DFT results

According to rev-vdW-DF2, ordered SnS₀.₅SeTe₀.₅ [P3m1, no. 156] has a formation energy per atom of -0.16 eV atom⁻¹.

According to PET-OMat-S (machine-learned potential), Ga₂RhRu [P4/mmm, no. 123] has a formation energy per atom of -0.50 eV atom⁻¹.

According to PBE+U, Co₂Sc₂Sr₄O₉ [Fmmm, no. 69] has a formation energy per atom of -2.91 eV atom⁻¹.

At the PBEsol level, ordered Sc₀.₂₅In₀.₂₅Al₀.₅N [P1, no. 1] (P1 chemical order, 56% hetero-pairs) (remark: doubtful: it includes the strain energy of another functional's geometry) shows a formation energy per atom of -1.30 eV atom⁻¹.

According to PBE, Sc2O2Te [I4/mmm] has a formation energy per atom of -2.74 eV atom⁻¹.

At the PBE level, CuGdLaO₄ [I4mm, no. 107] shows a formation energy per atom of -2.65 eV atom⁻¹.

According to PET-OMat-S (machine-learned potential), Hg2Zn2S3Se [P3m1] has a formation energy per atom of -0.42 eV atom⁻¹.

According to MACE-MPA-0 (machine-learned potential), Mg₂CuAuSi₂ [F222, no. 22] has a formation energy per atom of -0.02 eV atom⁻¹.

At the r2SCAN level, Ga₂NiRu [P4/mmm, no. 123] (remark: doubtful: it includes the strain energy of another functional's geometry) shows a formation energy per atom of -0.38 eV atom⁻¹.

At the PBE level, Ta2SiGe3 [Amm2] shows a formation energy per atom of -0.23 eV atom⁻¹.

According to PBE, Na2YAuCl6 [Fm-3m] has a formation energy per atom of -1.48 eV atom⁻¹.

According to PBE, AlPtRuTi [P4mm, no. 99] has a formation energy per atom of -0.87 eV atom⁻¹.

At the SevenNet-l3i5 (machine-learned potential) level, BAlAsBi [P3m1] shows a formation energy per atom of 0.27 eV atom⁻¹.

According to PET-OMAD-S (machine-learned potential), InAl₂Sc₃N₆ [P1̄, no. 2] (P1̄ chemical order, 43% hetero-pairs) has a formation energy per atom of -1.37 eV atom⁻¹.

At the PBE+rVV10L level, MoNbSe₂Te₂ [P6̄m2, no. 187] shows a formation energy per atom of -0.50 eV atom⁻¹.

According to MACE-MPA-0 (machine-learned potential), Ta₂S₅ [Cmmm, no. 65] has a formation energy per atom of -0.63 eV atom⁻¹.

According to PBE+D3(BJ), ordered In₀.₅Ga₀.₅AlO₃ [R3, no. 146] (remark: doubtful: it includes the strain energy of another functional's geometry) has a formation energy per atom of -2.33 eV atom⁻¹.

At the r2SCAN level, Al₁₀WNb [P312, no. 149] shows a formation energy per atom of -0.22 eV atom⁻¹.

At the PET-MAD-S 1.6+D3(BJ) (machine-learned potential) level, Al4PAs2Sb [Amm2] shows a formation energy per atom of -0.49 eV atom⁻¹.

According to PBEsol, SrCdAsBr [Pmm2] has a formation energy per atom of -0.91 eV atom⁻¹.

According to rSCAN, ordered InSe₀.₂₅S₀.₇₅ [P3m1, no. 156] (remark: doubtful: it includes the strain energy of another functional's geometry) has a formation energy per atom of -0.70 eV atom⁻¹.

At the PBE+D3(BJ) level, GaSe [Fm-3m] shows a formation energy per atom of -0.41 eV atom⁻¹. Measurements on GaSe (P-6m2) find a formation enthalpy of -159 kJ/mol (298 K).

According to r2SCAN, VTaK₂O₆ [P4/mmm, no. 123] has a formation energy per atom of -2.63 eV atom⁻¹.

According to PBE, PbSiCSn [Pmm2, no. 25] (remark: doubtful: it includes the strain energy of another functional's geometry) has a formation energy per atom of 0.39 eV atom⁻¹.

According to rSCAN, CdPbSe₂ [R3m, no. 160] (remark: doubtful: it includes the strain energy of another functional's geometry) has a formation energy per atom of -0.55 eV atom⁻¹.

At the r2SCAN level, CoTiSi₄ [Amm2, no. 38] (remark: doubtful: it includes the strain energy of another functional's geometry) shows a formation energy per atom of -0.19 eV atom⁻¹.

According to PBEsol, a two-dimensional structure of ordered Sc₂S₁.₅Se₁.₅ (remark: doubtful: it includes the strain energy of another functional's geometry) has a formation energy per atom of -1.86 eV atom⁻¹.

According to PBE, ordered ZrGe₀.₅Si₁.₅ [C2/m, no. 12] has a formation energy per atom of -0.65 eV atom⁻¹.

According to SevenNet-l3i5 (machine-learned potential), NbTiC₂ [R3̄m, no. 166] has a formation energy per atom of -0.74 eV atom⁻¹.

According to r2SCAN, ordered Zr₅Al₀.₅Ga₀.₅Sb₃ [P3̄1m, no. 162] has a formation energy per atom of -0.84 eV atom⁻¹.

According to r2SCAN, ordered In₀.₅Ga₁.₅O₃ [R32, no. 155] has a formation energy per atom of -1.98 eV atom⁻¹.

At the PBEsol level, Al₂MgS₂Se₂ [I4₁md, no. 109] shows a formation energy per atom of -1.08 eV atom⁻¹.